Calculated properties

Task: estimate the GGA-PBEsol result for In4Al3As4P3 [R3m] (at 3 GPa).
Answer: effective mass of electrons 0.07 m_0

Q: What does r2SCAN meta-GGA give for CdPb7Te8 [R3m]?
A: The directionally averaged hole effective mass (harmonic mean) is 0.692 m_0.

Q: What does GGA-PBEsol give for Ag2BaGeSe4 [I-42m, No. 121]?
A: The formation energy is -0.68 eV atom⁻¹.

Task: estimate the r2SCAN+rVV10 result for GaCoSc2 [P4/mmm, No. 123].
Answer: DOS within ~0.2 eV of EF 0.455 states/eV per atom, Fermi velocity averaged over the Fermi surface 4.445 10⁵ m/s, spin polarisation near the Fermi level 16.53 % and largest local magnetic moment (spin contribution) 1.459 μB

Experimentally, NiSrGe2 (Cmcm) has a = 4.429, b = 17.42, c = 4.2 Å (single crystal, single-crystal X-ray diffraction, on the paper's own axes).
Task: estimate the r2SCAN meta-GGA result for NiSrGe2 [Cmcm, No. 63] (-1.2% equibiaxial strain in (010)).
Answer: cell length a 4.353 Å, b-axis lattice constant 17.34 Å, lattice constant c 4.128 Å, ρ_calc 6.216 g/cc, mean nearest-neighbour (NN) spacing 2.591 Å and shortest bond length from Ge to its first coordination sphere 2.384 Å

Task: estimate the r2SCAN meta-GGA result for BaPbScTiO6 [F-43m].
Answer: atomic volume 13.3 Å3/atom

Q: What does r2SCAN meta-GGA give for Al2B3N3P2 [I-4m2, No. 119]?
A: The cell length a is 2.896 Å, the lattice constant c is 23.51 Å, the ρ_calc is 3.206 g/cc and the mean nearest-neighbour (NN) spacing is 1.776 Å.

Q: What does GGA-PBEsol give for Al7Cu6Co [P2/m, No. 10] ((001) in-plane biaxial strain of +1.5%, no out-of-plane cell relaxation)?
A: The ΔE vs. the undeformed cell is 5.451 meV/atom and the mean in-plane normal stress in the tension-positive convention is 4.396 GPa.

Q: What does HSE06+D3(BJ) give for C2H2Cl4 [P21/c] (at 1 GPa)?
A: The calculated energy gap is 6.59 eV.

Q: What does GGA-PBEsol give for CdMnSrP [P4/nmm, No. 129] (in the SrMnZnP lattice)?
A: The total magnetic moment per atom is 0.33 μB per atom.

Q: What does r2SCAN-L give for BAl2Sb2As [P3m1, No. 156]?
A: The formation energy is 0.16 eV atom⁻¹.

Task: estimate the HSE06 hybrid DFT result for Fe3Co5 [Cmmm, No. 65].
Answer: calculated energy gap 0.00 eV